Benchmark for Lu4PdCd (F-43m)

Lattice constant a. Calculations give 13.17 Å with GGA-PBEsol. Measurements give 13.386 Å (Guinier powder X-ray diffraction).